compound; symmetry; case; method; volume [Å3/atom]; lab value
layered antiperovskite Li7O2Br3; -; -; DFT (PBE); 14.3; volume 14.66 Å³/atom (diffraction)
Mo5SiB2 (T2); -; non-spin-polarized; r2SCAN meta-GGA; 12.6; Mo5SiB2 (I4/mcm): volume 12.47 Å³/atom (diffraction)
MnBiAs2 (manganese bismuth arsenide); Fd-3m; -; r2SCAN meta-GGA; 22.2; -
Mn2Ni6H (manganese nickel hydride); P4/mmm; -; r2SCAN meta-GGA; 10.2; -
LiOH·H2O; Ama2; -; r2SCAN+rVV10; 7.4; LiH3O2 (C2/m): volume 7.59 Å³/atom (diffraction)
YFeCo4 intermetallic; P-6m2; -; r2SCAN meta-GGA; 14.0; -
Na2HfI6 (sodium hafnium iodide); I4/m; -; r2SCAN+rVV10; 39.9; -
Be4ReN5; Cc; -; r2SCAN meta-GGA; 8.6; -
LiSCN; Pnma; -; DFT (PBE); 16.5; -
TlCrSe2 (thallium chromium selenide); P-3m1; -; r2SCAN meta-GGA; 23.8; -
LaCu3Al4O12 (lanthanum copper aluminum oxide); Im-3; -; r2SCAN meta-GGA; 9.2; -
ReCl4; C2; -; r2SCAN+rVV10; 25.4; -
AlSi2N3H2; Cmc2_1; -; DFT (PBE); 12.7; -
HgCdO2 (mercury cadmium oxide); R-3m; -; r2SCANh; 16.3; HgCdO2 (C2/m): volume 15.04 Å³/atom (diffraction)
CaScMoO4 (calcium scandium molybdenum oxide); Pnma; -; r2SCAN+U; 11.8; -
TlTmTe2; R-3m; -; r2SCAN+rVV10; 33.2; -
hexagonal CsNiF3; -; -; r2SCAN+rVV10; 16.9; volume 17.60 Å³/atom (diffraction)
YFe2H6; F-43m; -; r2SCAN meta-GGA; 7.9; -
Cs2CuBeF6 (cesium copper beryllium fluoride); P2_1/m; -; r2SCAN meta-GGA; 18.4; -
Hf5CuSb2 (hafnium copper antimonide); I4/mcm; -; r2SCAN meta-GGA; 20.4; -
MgGa2Te4 (magnesium gallium telluride); I-42m; -; r2SCAN+rVV10; 31.6; -
Tm4Nb2O11 (thulium niobium oxide); P-1; -; DFT (PBE); 12.7; -
LaFe3Si (lanthanum iron silicide); P4/nmm; -; DFT (PBE); 17.0; -
sulvanite Cu3VS4; P-43m; -; r2SCAN meta-GGA; 19.4; volume 19.59 Å³/atom (diffraction)
LiMgMn2Te4; I-42m; -; DFT (PBE); 31.3; -
CaCo2O4 (calcium cobalt oxide); Cmcm; -; r2SCAN+U; 10.4; -
CsRuSb (cesium ruthenium antimonide); P4/nmm; -; DFT (PBE); 41.5; -
LaTiOsO6 (lanthanum titanium osmium oxide); P312; -; r2SCAN meta-GGA; 13.4; -
ScNiSn intermetallic; P6_3mc; -; r2SCAN meta-GGA; 18.2; ScNiSn (Pnma): volume 18.03 Å³/atom (diffraction)
SrBeF4; P4/nbm; -; DFT (PBE); 12.8; -
Rb2PdAu2(CN)4; C2/c; -; r2SCANh; 21.7; -
Na2Ga2As2O; P-6m2; -; r2SCAN meta-GGA; 19.7; -